Computed values

trigonal Hf₃SSeTe₄ in P3m1, under an applied pressure of 2 GPa by HSE06+D3(BJ) -> calculated bandgap 0.0 eV
D019 Co$_3$W, -1.2% biaxial strain in the (0001) plane by PET-OMat-S (machine-learned potential) -> atomic volume 11 Å³ per atom [observed: unstrained Co3W (P63/mmc): volume 11.69 Å³/atom (diffraction)]
MnSr$_2$O$_3$ in C2/c, -2% biaxial strain in the (001) plane by PET-OMat-S (machine-learned potential) (remark: not the ground state) -> energy relative to the unstrained structure 5.065 meV atom⁻¹, mean in-plane stress σ$_∥$ (positive = tensile) -2.494 GPa
CoCuSb$_2$O$_7$ in C2, at 8 GPa by r²SCAN -> DOS within ~0.4 eV of E$_F$ 0.207 states/eV per atom, degree of spin polarisation around E$_F$ -74.35 %, maximum spin magnetic moment on a single atom 2.742 Bohr magnetons